{"formula": "ordered AsSeBr0.25Cl0.25I0.5", "case": "nanosheet, +2.25% uniaxial strain along the shortest lattice vector", "xc": "PET-OMAD-S+D3(BJ) (machine-learned potential)", "energy relative to the unstrained cell [meV/atom]": 2.217, "uniaxial stress, positive in tension [N/m]": 1.052}
{"formula": "B2 iron rhodium", "sg": "Pm-3m", "xc": "MACE-MPA-0 (machine-learned potential)", "bulk modulus [GPa]": 198}
{"formula": "GaAl2As3", "sg": "P3m1", "case": "uniaxial strain ∥ [1-100]: -1.6%", "xc": "HSE06@PBE", "calculated band gap [eV]": 1.88}
{"formula": "ordered SnS0.25Se0.5Te0.25", "sg": "Pmmm", "case": "strained +2.25% in shear between [001] and [010]", "xc": "PBEsol", "energy relative to the unstrained cell [meV/atom]": 0.619, "shear stress [GPa]": 0.329}
{"formula": "NbTiSiGe", "sg": "Pmmm", "case": "keeping the ZrTiSiGe lattice", "xc": "PBEsol", "density of states within about 0.2 eV of the Fermi level [states/eV per atom]": 0.677}
{"formula": "ordered Ba0.5Sr0.5Hf0.5Ti0.5O3", "sg": "Pmmm", "case": "(100) in-plane biaxial strain of +2%", "xc": "PBEsol", "lattice constant a [Å]": 4.012, "lattice constant b [Å]": 5.801, "lattice constant c [Å]": 5.805, "density [g/cm³]": 6.727, "mean distance to the nearest neighbour [Å]": 2.174, "shortest distance from Ba to its first shell of neighbours [Å]": 2.888}
{"formula": "MoReS4", "sg": "P-6m2", "xc": "PBE+D3(BJ)", "lattice constant a [Å]": 3.144, "lattice constant c [Å]": 11.94, "density [g/cm³]": 6.671, "mean distance to the nearest neighbour [Å]": 2.398}
{"formula": "InGaO3 II", "case": "at 3 GPa", "xc": "PET-OMAD-S+D3(BJ) (machine-learned potential)", "volume [Å³/atom]": 11.2, "experimental value": "InGaO3 (P63/mmc) at ambient pressure: volume 11.42 Å³/atom (diffraction)"}
{"formula": "MnZnO2", "sg": "P3m1", "xc": "PBE+U", "remark": "not the ground state", "density of states within about 0.2 eV of the Fermi level [states/eV per atom]": 0.044, "spin polarisation near the Fermi level [%]": 70.31, "largest spin moment on one atom [μB]": 4.479}
{"formula": "ordered Hg0.25Zn0.75Te", "sg": "P3m1", "case": "(11-20) in-plane biaxial strain of -1.5%", "xc": "Stillinger-Weber (force field)", "energy relative to the unstrained cell [meV/atom]": 3.273, "mean in-plane stress, positive in tension [GPa]": -1.202}
{"formula": "Co2FeAl", "sg": "Cmmm", "case": "Cmmm order with 67% unlike pairs", "xc": "PBE", "remark": "doubtful: it includes the strain energy of another functional's geometry", "energy relative to the Cmmm order with 50% unlike pairs [meV/atom]": -16.50}
{"formula": "Hf3Zr2O10", "sg": "R-3m", "case": "+1.5% biaxial strain in the (10-10) plane", "xc": "PBEsol", "volume [Å³/atom]": 10.8}
{"formula": "ordered Ge0.75Si0.25O2", "sg": "Cc", "xc": "PW91", "remark": "doubtful: it includes the strain energy of another functional's geometry", "energy relative to the P2/m order [meV/atom]": -2.016}
{"formula": "MoWO6", "sg": "P4mm", "xc": "HSEsol", "calculated band gap [eV]": 1.17}
{"formula": "MnBr2 (manganese dibromide)", "case": "nanosheet, under an in-plane biaxial strain of +1%", "xc": "r2SCAN0", "ionization potential [eV]": 8.12}
{"formula": "GeTi2O6", "sg": "C2", "xc": "PBE", "remark": "doubtful", "electron effective mass [m_e]": 1.77}
{"formula": "ordered Sc0.25In0.5Al0.25N", "sg": "Pmmm", "xc": "PET-OMat-S (machine-learned potential)", "volume [Å³/atom]": 11.6}
{"formula": "SnC8Si", "sg": "P1", "case": "P1 order with 80% unlike pairs", "xc": "PBEsol", "highest zone-centre vibration of the computed cell [cm⁻¹]": 1140, "energy relative to the Cm order [meV/atom]": 15.76}
{"formula": "ordered In0.75Ga0.25Te0.25Se0.75", "sg": "P3m1", "xc": "PBE+D3(BJ)", "remark": "doubtful: the gap is so narrow that the bands may be crossed or inverted", "calculated band gap [eV]": 0.11}
{"formula": "alpha-beryllium sulphate", "case": "at 6 GPa", "xc": "PBE", "static dielectric constant": 4.5}
{"formula": "ordered Mg0.5Zn0.5O", "sg": "I-42d", "case": "(100) in-plane biaxial strain of +0.5%", "xc": "HSE06@PBE", "calculated smallest direct gap [eV]": 3.786, "experimental value": "Mg0.5Zn0.5O (alloy, P63mc): band gap 4.5 eV (film)"}
{"formula": "RbSrBi", "sg": "Imm2", "xc": "PET-MAD-S 1.6 (machine-learned potential)", "bulk modulus [GPa]": 18}
{"formula": "PdCuIn", "sg": "P3m1", "case": "on the lattice of AuCuIn", "xc": "PBE", "mean distance to the nearest neighbour [Å]": 2.742, "mean distance from the Pd site to its 11 nearest neighbours [Å]": 2.965}
{"formula": "MoSeTe", "case": "sheet", "xc": "PBEsol", "calculated band gap [eV]": 0.00}